ordered Hg$_{0.5}$Zn$_{0.5}$Se$_{0.25}$Te$_{0.75}$ in P-4m2, indium dopant on a zinc site (In$_{\mathrm{Zn}}$), substituted fraction x = 1/8 by PBEsol -> computed HOMO-LUMO energy gap ΔE$_{HL}$ 0.000 eV
PtPd$_2$Au in R-3m by r2SCAN -> atomic volume 16 A^3/atom
ordered NbAs$_{0.25}$P$_{0.75}$ in Cm, carbon dopant on an arsenic site (C$_{\mathrm{As}}$) (site 1 of 2), substituted fraction x = 1/4 by r2SCAN -> energy of substitution 2.1 eV
In$_3$Ga$_4$P$_6$As in Cm, neutral indium vacancy (V$_{\mathrm{In}}$) (site 2 of 3), 28-atom supercell, elemental reference states by r2SCAN+D3(BJ) (remark: doubtful: it includes the strain energy of another functional's geometry) -> ΔE$_f$ 4.8 eV
Ca$_3$Ir$_2$Zn$_3$ in Cmcm, (001) facet, 14.8 Å slab by r2SCAN -> surface energy 0.9 J/m2
SrSn$_2$Se$_3$ in P-3m1, (10-10) facet, 7.4 Å slab by WC (remark: doubtful: it includes the strain energy of another functional's geometry) -> surface energy 0.5 J/m2
HfCu$_2$ in P6/mmm, (10-11) facet, 15.6 Å slab by HSE06 -> computed energy gap 0.0 eV
CoCu3Al6 in P3m1, Si substituting for Al (site 6 of 6), 1 in 18 by HSE06 -> average DOS within approximately ±0.4 eV of the Fermi level 0.176 states/eV per atom
TaAlCo$_4$ in F-43m by r2SCAN -> average DOS within approximately ±0.4 eV of the Fermi level 1.203 states/eV per atom
wurtzite InAs in P63mc, Ta substituting for In, 12.5% Ta by SCAN -> computed maximum bandgap in the neighbourhood of the Fermi energy 0.368 eV, computed HOMO-LUMO energy gap ΔE$_{HL}$ 0.000 eV; vs expt.: InAs (wurtzite, P63mc): band gap = 0.44 eV (nanostructure, 300 K, polarized photocurrent spectroscopy)
In$_3$Se$_2$ in Fdd2, neutral indium-on-selenium antisite defect (In$_{\mathrm{Se}}$), indium-rich, 30 atoms/cell by PBEsol -> ΔE$_f$ 0.6 eV
Zr2SeTe3 in Pm, sheet, 2 layers by HSE06+D3(BJ) -> average DOS within approximately ±0.2 eV of the Fermi level 0.063 states/eV per atom
Fe$_2$CoNi$_2$ in R-3m by PET-OMat-S (machine-learned potential) -> atomic volume 11 A^3/atom
Hf$_2$ZrTi$_3$N$_6$ in P3m1, tantalum dopant on a hafnium site (Ta$_{\mathrm{Hf}}$) (site 2 of 2), substituted fraction x = 1/8 by MACE-MPA-0 (machine-learned potential) -> energy of substitution 1.2 eV
magnesium dicarbide (MgC$_2$) in P4$_2$/mnm, (100) facet, 15.7 Å slab by PET-OMAD-S (machine-learned potential) -> surface energy 1.2 J/m2
Sc$_4$GeO$_8$ in C2/m by HSE06 -> computed energy gap 5.2 eV
W3MoSe4Te4 in P-6m2, Sb substituting for Mo, 1 in 4 by rVV10 -> energy of substitution 3.4 eV
Ba$_4$Zn$_2$Bi$_3$Sb in Cm by PET-OMat-S (machine-learned potential) -> shear modulus (VRH average) 14.47 GPa, Hill-averaged Young's modulus 36.99 GPa, maximum zone-centre vibrational frequency of the computational cell 128.8 cm⁻¹, formation energy referenced to the Cmc21 phases of Ba$_2$ZnBi$_2$ and Ba$_2$ZnSb$_2$ -0.426 meV atom⁻¹, ν (Hill average) 0.278, polycrystalline longitudinal sound velocity 2.783 km/s
Zr$_2$AgAl$_2$ in P4/mbm by SevenNet-l3i5 (machine-learned potential) (remark: doubtful: it relaxed to a cell whose proportions differ from the given one's by over 8%) -> formation energy from the elements -0.3 eV atom⁻¹
Ca$_2$CoNiN$_2$ in Pmmm by r2SCAN (remark: doubtful: the cells may be in different spin or electronic states, so their differences needn't come from the stated change) -> average DOS within approximately ±0.4 eV of the Fermi level 0.538 states/eV per atom
Cs$_2$MnF$_2$Cl$_4$ in I4/mmm, neutral fluorine vacancy (V$_{\mathrm{F}}$), 36-atom supercell, elemental reference states by HSE06 (remark: doubtful: it includes the strain energy of another functional's geometry) -> ΔE$_f$ 2.2 eV
LuSeO$_3$F in P2$_1$/m, (010) facet, 13.8 Å slab by HSE06 (remark: doubtful: the cells may differ in a second way, such as a distortion that only some of them made, so their differences needn't come from the stated change) -> computed E$_g$^dir 5.437 eV
YAgCuIn in F-43m, neutral copper-on-yttrium antisite defect (Cu$_{\mathrm{Y}}$), supercell of 32 atoms by r2SCAN+D3(BJ)-ATM -> average DOS within approximately ±0.4 eV of the Fermi level 0.372 states/eV per atom
La$_2$NTe in P4/nmm by rMS-RPBEl -> average DOS within approximately ±0.2 eV of the Fermi level 0.464 states/eV per atom